Simulation summary

Task: estimate the MACE-MPA-0 (machine-learned potential) result for RbBeP (P63/mmc).
Answer: wavenumber of the lowest-lying optical phonon at the Brillouin zone centre (negative if imaginary) 53.53 cm⁻¹

Task: estimate the r²SCAN result for V5Ga4 (I4/mmm) (on the lattice of V5Al4).
Answer: density of states N(E) averaged over approximately E_F ± 0.2 eV 0.484 states/eV per atom

Q: What does GGA-PBEsol give for Au3NbSe3Te (R3m)?
A: The transverse elastic wave velocity in the polycrystal is 1.534 km s⁻¹ and the Debye temperature Θ_D from the average sound velocity is 168.6 K.

Task: estimate the GGA-PBEsol result for cubic barium zirconate (Pm-3m) (-3% biaxial strain in (110), no Poisson relaxation) (remark: without LO-TO splitting).
Answer: highest Γ-point phonon frequency 615 cm⁻¹
Experiment gives unstrained BaZrO3 (cubic perovskite, Pm-3m) a highest zone-centre phonon of 520 cm⁻¹ (ceramic, IR spectroscopy).

Q: What does r²SCAN+rVV10 give for LaMnAl6 (P4/mmm) (↑↓↑↓ spin stacking of (100) planes)?
A: The density of states N(E) averaged over approximately E_F ± 0.4 eV is 0.420 states/eV per atom and the largest local magnetic moment (spin contribution) is 2.941 μ_B.

Task: estimate the GGA-PBEsol result for copper iron sulfide (I-4) (+3% uniaxial deformation along [001]).
Answer: density of states N(E) averaged over approximately E_F ± 0.2 eV 0.338 states/eV per atom, largest local magnetic moment (spin contribution) 2.776 μ_B, E_strained − E_unstrained 1.970 meV per atom and σ (uniaxial, tension positive) 1.272 GPa
In experiments on unstrained CuFeS2 (chalcopyrite, tetragonal, I-42d), the ordered moment is 3.85 μB (for Fe, powder neutron diffraction).

Q: What does r²SCAN give for CuIr7 (Fm-3m) (biaxially strained by -2% in the (001) plane) (remark: doubtful: the average over energy may be far from the value at the Fermi level itself, and can even change the other way)?
A: The density of states N(E) averaged over approximately E_F ± 0.2 eV is 1.206 states/eV per atom.

Q: What does r²SCAN give for AlB2 (P6/mmm) (+2% uniaxial strain along [1-100], other dimensions held)?
A: The density of states N(E) averaged over approximately E_F ± 0.2 eV is 0.116 states/eV per atom, the E_strained − E_unstrained is 6.169 meV per atom and the σ (uniaxial, tension positive) is 11.38 GPa.